According to DFT (PBE), a (100)-oriented surface of Mo1 Ta1 W1 in No. 42 (8.0 Å film) has a nearest-neighbor distance averaged over all atoms of 2.629 Å, a slab thickness between the outermost nuclei of 6.411 Å and a shortest nearest-neighbor distance of 2.558 Å.

At the optB86b-vdW level, a neutral Si vacancy in Mo2SiGe3 in Pmc21 (24-atom cell) shows a N(E) within ~0.4 eV of E$_{F}$ of 0.416 states/eV per atom.

At the r2SCAN meta-GGA level, a neutral N vacancy (V$_{\mathrm{N}}$) (site 1 of 2) in Hf1 N2 Ta1 in No. 38 (36-atom cell) shows a N(E) within ~0.4 eV of E$_{F}$ of 0.316 states/eV per atom.

According to DFT-LDA, neutral interstitial Al (Al$_{\mathrm{i}}$) in Al1 As6 Ga1 In4 in No. 1 (24-atom cell, from the pure elements) (remark: doubtful) has a defect formation energy of 1.64 eV.

According to PBE+rVV10L, a sheet of ReSTe in P63mc (1 layer) has a formation energy of 0.02 eV atom⁻¹.

According to SevenNet-l3i5 (machine-learned potential), a neutral N vacancy (V$_{\mathrm{N}}$) (next to 4 Al and 2 Sc) in Al3 In1 N8 Sc4 in No. 12 (48-atom cell, from the pure elements) has a defect formation energy of 3.07 eV.

According to DFT (PBE), B2 AlRu in No. 221 has a Poisson's ratio (Voigt–Reuss–Hill average) of 0.278, a polycrystalline longitudinal elastic wave velocity v$_{l}$ of 6.637 km s⁻¹, a polycrystalline transverse sound velocity of 3.679 km s⁻¹ and a Debye temperature derived from elastic moduli of 511.8 K. In experiments on it, the Poisson's ratio is 0.28 (polycrystal, experimental column of Table 8).

At the rigid-ion Morse (force field) level, O8 Si1 Sn3 in No. 12 shows a compression modulus of 233 GPa.

At the DFT (PBE) level, rhombohedral BiAlO3 in R3c shows a maximum phonon frequency at Γ (simulation cell) of 696.3 1/cm.

At the PET-MAD-S 1.6 (machine-learned potential) level, Br3 I3 K2 Li3 Tl1 in No. 8 shows a volume per atom of 31.1 Å³ per atom.

According to DFT (PBEsol), Cu substituting for Mg in Mg3ZnO4 in Pm-3m (1 in 12) has a theoretical largest energy gap near the Fermi level of 1.517 eV and a theoretical HOMO-LUMO energy gap ΔE$_{HL}$ of 0.106 eV.

At the r2SCAN meta-GGA level, a (0001)-oriented surface of epsilon-iron (9.5 Å film) (remark: doubtful) shows an E$_{vac}$ − E$_{F}$ of 5.26 eV. In the lab, Fe (α) shows a work function of 4.5 eV (Richardson value, thermionic emission).

According to DFT (PBE), a (100) film of TaMo (about 10 Å thick, with W for the outermost Ta) has a N(E) within ~0.2 eV of E$_{F}$ of 1.413 states/eV per atom.

At the DFT (PBEsol) level, the (10-10) surface of In in P63/mmc (14.5 Å film) shows an E$_{vac}$ − E$_{F}$ of 3.95 eV. Experiment gives In (tetragonal, In type, I4/mmm) a work function of 4.08 eV.

According to r2SCAN meta-GGA, a slab cut parallel to the (10-10) plane of TiS (titanium(II) sulfide) (about 8 Å thick, with Se for the outermost S) has an E$_{vac}$ − E$_{F}$ of 4.06 eV.

At the DFT (PBE) level, a (10-10)-oriented surface of N3 Nb2 Si1 in No. 164 (9.9 Å film) shows a nearest-neighbor distance averaged over all atoms of 1.933 Å, a slab thickness between the outermost nuclei of 8.710 Å and a shortest nearest-neighbor distance of 1.763 Å.

According to PET-OMAD-S (machine-learned potential), O4 Ta1 W1 in No. 65 has a volume per atom of 11.3 Å³ per atom.

At the MACE-MPA-0 (machine-learned potential) level, a neutral O vacancy (V$_{\mathrm{O}}$) (site 2 of 4) in Mg1 Na2 O4 Si1 in No. 7 (32-atom cell, from the pure elements) shows a defect formation energy of 6.24 eV.

According to HSE06 hybrid DFT, O8 Si3 Sn1 in No. 65 has a theoretical largest energy gap near the Fermi level of 5.646 eV and a theoretical HOMO-LUMO energy gap ΔE$_{HL}$ of 5.646 eV.

At the r2SCAN meta-GGA level, Cl substituting for O in rutile SnO2 in P42/mnm (1 in 32) (remark: doubtful) shows an energy of substitution of 3.85 eV.

According to DFT (PBEsol), a (010)-oriented surface of ZrTiO$_{4}$ (zirconium titanate) in No. 7 (14.9 Å film) has an ionization potential of 7.18 eV.

According to DFT (PBE), a (100)-oriented surface of Ca1 Ni1 P2 Zn1 in No. 119 (3.9 Å film) (remark: doubtful: it includes the strain energy of another functional's geometry) has a specific surface energy of 0.66 J/m².

At the PBEsol+D3(BJ) level, Cd2SSe in P3m1 (remark: doubtful: it includes the strain energy of another functional's geometry) shows a formation energy of -0.53 eV atom⁻¹.

According to DFT (PBE), the (110) surface of galena (PbS) in Fm-3m (10.6 Å film) has an E$_{vac}$ − E$_{F}$ of 4.25 eV. When PbS (Fm-3m) is measured, the work function is 4.8 eV.